compound; symmetry; case; method; V/N [Å^3/atom]; experiment
CsPbI3; I4/mcm, #140; -; LDA; 44.6; CsPbI3 (Pnma): volume 47.46 Å³/atom (295 K, diffraction)
Cd2PH; P-6m2; at 6 GPa; AM05; 18.9; -
Pb5In3; P3m1, #156; -; GGA-PBEsol; 28.2; -
HfZr2Ti2N5; R-3m, #166; +2% [0001] uniaxial strain; PET-OMAD-S (machine-learned potential); 10.8; -